| Compound | Symmetry | System | Functional | Remark | Result | experimental value |
|---|---|---|---|---|---|---|
| SrMg2Al | P4/mmm | - | DFT (PBEsol) | - | volume 26.4 Å³ per atom | - |
| Li2CoRhO4 | C2/m | - | HSE03 | - | calculated band gap 2.85 eV | - |
| HfZrO4 | P-4m2 | - | GW (G0W0@LDA) | - | calculated band gap 6.09 eV | - |
| C | R-3 | - | non-SCC DFTB (tight binding) | - | elastic Debye temperature 1989 K | C (diamond, Fd-3m): Debye temperature = 2240 K (0 K) |
| CuIn4AuSn4 | C2 | under biaxial strain of +1.5% in the (001) plane | DFT (PBEsol) | doubtful: the k-mesh, or the interpolation on it, may be too coarse | density of states within about 0.2 eV of the Fermi level 0.395 states/eV per atom | - |
| trigonal Te | - | - | PBE+D3(BJ) | - | volume 32.1 Å³ per atom | volume = 33.99 Å³/atom (diffraction) |
| NbS2Cl2 | C2/m | uniaxial [001] strain of -3.6% | GW (G0W0@PBEsol) | - | calculated smallest direct gap 2.379 eV | - |
| KLiH2O2 | C2 | - | PBE+D3(BJ) | - | volume 12.6 Å³ per atom | - |
| LaAgZn | P-6m2 | uniaxial strain ∥ [11-20]: +2%, transverse dimensions constant | PET-MAD-S 1.6 (machine-learned potential) | - | energy relative to the unstrained cell 2.903 meV/atom; uniaxial stress, positive in tension 1.971 GPa | - |
| anti-NiAs-type NbN | - | - | WC | doubtful | mean Fermi velocity 4.029 10⁵ m/s | - |
| RuGeO4 | Cmmm | - | DFT (PBE) | - | density of states within about 0.2 eV of the Fermi level 0.549 states/eV per atom | - |
| Ba2TiNbS6 | P-3m1 | uniaxial [1-100] strain of -2.4% | CHGNet 0.3.0 (machine-learned potential) | doubtful: this method may have relaxed the cell to another structure than the given one | volume 23.7 Å³ per atom | - |
| AgGaSeS | I212121 | under biaxial strain of -1% in the (001) plane | DFT-LDA | - | volume 21.9 Å³ per atom | - |
| cementite-type Ni3C | - | - | DFT-LDA | - | density of states within about 0.4 eV of the Fermi level 0.680 states/eV per atom | - |
| SiVN2F2 | Pm | - | PET-OMat-S (machine-learned potential) | - | bulk modulus 40 GPa | - |
| VS2 | - | sheet | r2SCAN meta-GGA | - | ionization energy 5.76 eV | - |